Simulation summary

With PBEsol, we obtain for BaMoP2O8 [C2/m] (+1.6% biaxial strain in the (001) plane, other dimensions held) a magnetic moment of 0.17 μB per atom. Calculations on omega-phase Ti (+0.8% biaxial strain in the (11-20) plane) with MACE-MPA-0 (machine-learned potential) yield an energy relative to the unstrained cell of 1.422 meV/atom and a mean in-plane stress, positive in tension of 1.671 GPa. Calculations on L12 Pt₃In with PBE yield a volume of 16.6 Å³ per atom. Experimentally, Pt3In (Pm-3m) has a volume of 15.86 Å³/atom (diffraction). Calculations on WSTe [R3m] (R3m order with 40% unlike pairs) with PBE+D3(BJ) yield a lattice constant a of 3.327 Å, a lattice constant c of 19.31 Å, a density of 9.244 g/cm³ and a mean distance to the nearest neighbour of 2.523 Å. Calculations on Hg₂ZnTe₃ [Imm2] (+1.5% biaxial strain in the (010) plane, other dimensions held) with PET-OMAD-S+D3(BJ) (machine-learned potential) yield an energy relative to the unstrained cell of 4.524 meV/atom and a mean in-plane stress, positive in tension of 1.504 GPa. Calculations on CrS₂BiO₈ [Aem2] with PBE+U yield a lattice constant a of 10.69 Å, a lattice constant b of 7.220 Å and a lattice constant c of 8.723 Å. Calculations on HgZnSSe [R3m] with Stillinger-Weber (force field) (remark: without LO-TO splitting) yield a highest zone-center phonon of 425 cm⁻¹. With AM05, we obtain for W3Mo5N8 [Pmm2] (Pmm2 order with 44% unlike pairs) (remark: doubtful: it includes the strain energy of another functional's geometry) an energy relative to the Pm order of 0.254 meV/atom. Calculations on Sn₃Si₄Ge₇ [R3m] (+1% biaxial strain in the (0001) plane) with PBE yield a strain normal to the (0001) plane of -0.382 %. With LDA, we obtain for a free-standing 2D crystal of CuO (on the lattice of SnO) a density of states within about 0.2 eV of the Fermi level of 0.434 states/eV per atom. With TPSS, we obtain for marcasite-type RuSb₂ [Pnnm] (-1% biaxial strain in the (001) plane) an energy relative to the unstrained cell of 4.602 meV/atom and a mean in-plane stress, positive in tension of -3.410 GPa. Calculations on Ta₂SSe₃ [Pm] with PBE+D3(BJ) yield a lattice constant a of 5.889 Å, a lattice constant b of 3.388 Å, a lattice constant c of 6.499 Å, a density of 8.458 g/cm³ and a mean distance to the nearest neighbour of 2.526 Å.